Calculated properties

- low-density amorphous InGaZnO4 (5.24 g/cm³) containing one interstitial O2 molecule, EF = E_CBM, with respect to O2(g): HISS (remark: a learned potential made the glass; not checked against measurements, and a related check on crystals missed; without dispersion) site-to-site standard deviation of the formation energy E_f in the 0 charge state (sites beside voids) 0.10 eV, site-to-site standard deviation of the formation energy E_f in the -1 charge state (sites beside voids) 0.28 eV, site-to-site standard deviation of the formation energy E_f in the -2 charge state (sites beside voids) 0.41 eV
- monoclinic hafnium(IV) oxide [No. 14], substitutional Ir impurity at the Hf site (Ir_Hf), M_tot = 1 μ_B at q = -2, M_tot = 0 μ_B at q = -3: DD-r2SCAN (remark: one charge is never the lowest (negative U); such values missed their lab check) lattice relaxation energy in charge state -2, starting from the relaxed structure of charge state -3 0.96 eV, S (q = -2, from the q = -3 geometry) 33, effective mode energy in charge state -2, one-dimensional -2/-3 configuration coordinate 22 meV, lattice relaxation energy in charge state -3, starting from the relaxed structure of charge state -2 1.10 eV, S (q = -3, from the q = -2 geometry) 34, effective mode energy in charge state -3, one-dimensional -2/-3 configuration coordinate 27 meV
- pristine platinum (111) surface, one impact of a neutral 6.8 eV Xe atom, incident axis tilted 30° from the surface normal, two top-layer Pt atoms 0.83 and 1.94 Å off axis, slab T = 0 K, depth from the top host atom (+ below, − above): r2SCAN molecular dynamics (remark: one trajectory, not a mean) ΔE_pot(t = 126.4 fs) 2.42 eV, ΔE_pot(t = 162.4 fs) 2.52 eV, ΔE_pot(t = 198.4 fs) 2.84 eV, ΔE_pot(t = 234.4 fs) 2.69 eV, ΔE_pot(t = 270.4 fs) 2.59 eV, ΔE_pot(t = 306.4 fs) 2.02 eV
- 3R-zirconium(II) chloride [No. 160]: rev-vdW-DF2 average volume per atom 21.5 Å³ per atom [experiment: volume 21.33 Å³/atom (diffraction)]
- alpha-quartz silicon(IV) oxide [No. 154], Cu-C pair (Cu_i–C_Si), charge +2, spin 1/2, about C1 symmetry, nucleus: Cu with 3 O at 1.80 to 2.14 Å and 1 Si at 2.61 Å, part of the defect and with the most spin: DD-PBE0 on HSE06 geometries Voronoi spin population of the atom 0.834 electrons
- beta-trisilicon tetranitride, substitutional Pt impurity at the Si site (Pt_Si), M_tot = 1 μ_B at q = +1, M_tot = 0 μ_B at q = 0: DD-r2SCAN (remark: a lower electronic state was found; such values missed their lab check) lattice relaxation energy in charge state +1, starting from the relaxed structure of charge state 0 0.62 eV, S (q = +1, from the q = 0 geometry) 13, effective mode energy in charge state +1, one-dimensional +1/0 configuration coordinate 37 meV, lattice relaxation energy in charge state 0, starting from the relaxed structure of charge state +1 0.66 eV, S (q = 0, from the q = +1 geometry) 13, effective mode energy in charge state 0, one-dimensional +1/0 configuration coordinate 39 meV
- C14 WBe2 [No. 194], after r2SCAN structural relaxation: PBEsol + Boltzmann transport with a constant mean free path (remark: not checked against measurements) orbital magnetoresistance with the field perpendicular to the current (three-axis average, field × mean free path = 100 T nm) 3.0 %, orbital magnetoresistance with the field perpendicular to the current (three-axis average, field × mean free path = 1000 T nm) 76 %, orbital Δρ∥/ρ0 averaged over three axes at Bℓ = 100 T·nm 1.5 %, orbital Δρ∥/ρ0 averaged over three axes at Bℓ = 1000 T·nm 25 %
- the reaction Rh(C2H4)2(Cp)* → Rh(cyclo[CCHCHCHCH])(C2H4)2* + H* on Rh(111) precovered with 12.7 H per nm², 1.57 nm² cell: RPBE//rev-vdW-DF2 transition-state destabilization relative to the clean surface, both energies referenced to the gas (positive = less stable) 0.12 eV
- amorphous In-Ga-Zn oxide (In:Ga:Zn = 1:3:2), O atom (bonded to 2 In and 1 Ga at 1.90 to 2.22 Å), defect-free, quenched sample 2: r²SCAN (remark: such values missed their lab check; a learned potential made the glass) NQCC C_Q for ¹⁷O 5.15 MHz, asymmetry parameter of the nuclear quadrupole interaction 0.21
- α-aluminum(III) oxide, Ge-C pair (Ge_Al–C_Al), charge +2, C3 symmetry, local vibrational mode: the highest of 2, 2-fold degenerate: r²SCAN (remark: its lab check passed, but had no case like this) harmonic vibrational frequency 1397 cm⁻¹, wavenumber ν̃ in the harmonic approximation from the smaller displacement set of the XC functional comparison 1399 cm⁻¹, harmonic wavenumber ν̃ with the defect's carbon-12 atom replaced by carbon-13 1356 cm⁻¹
- Ir(111) with one fcc-bound O atom per four top-layer Ir atoms (2×2 periodicity), Ru atom (in C5H5Ru; bonded to 5 C, and to O and 3 Ir of the surface) of the adsorbed product of the step RuCp2 → Ru(C5H5)* + C5H5*, surface concentration Γ = 0.98 nm⁻²: r2SCAN ΔSCF on r2SCAN+rVV10 geometries (remark: its lab check passed, but had no case like this; its calibration, in a metal, may not carry over; the product may have lower forms; less sure for a transition metal in a compound) EB(Ru 3d5/2) (EF = 0, calibrated to one experimental line) 279.96 eV
- the gas-phase dissociation GeMe2I2 → GeMeI2 + CH3: CCSD(T)//ωB97X-D3(BJ) (remark: not checked against measurements) BDE(0 K) 3.23 eV
- the reaction CH2C(O)O* + O* → CHC(O)O* + OH* on Mo(321): r2SCAN+rVV10//rev-vdW-DF2 (remark: not checked against measurements) ΔE of reaction with adsorbates at infinite separation 0.36 eV
- wurtzite Al0.75Sc0.25N with O on 12.5% of the anion sites and compensating vacancies on 4.17% of the cation sites, stress-free, one quasi-random Al34Sc12N42O6 cell: r2SCAN+rVV10 volume per cation 22.44 Å³, axial ratio c/a 1.540, ⟨u⟩ 0.3958
- N2H4 adsorbed on the clean AlN(10-10) surface, associative (non-dissociative) adsorption at 1.08 nm⁻²: ωB97M-V//r2SCAN+rVV10 (remark: not checked against measurements) binding energy to the surface (negative if bound) -2.58 eV
- monoclinic zirconium(IV) oxide, substitutional Cu impurity at the Zr site (Cu_Zr), charge +2, spin 3/2, about C1 symmetry, nucleus: O with 3 Zr at 2.08 to 2.18 Å and 1 O at 2.28 Å, 4.97 Å from the atom with the most spin: r2SCAN on HSE06 geometries (remark: a lower, rearranged state exists; the ground state is unsure; in a test radical the isotropic part was over 25% off the all-electron value) ¹⁷O A_iso -19.7 MHz, b(¹⁷O) in A∥ = a + 2b -14.6 MHz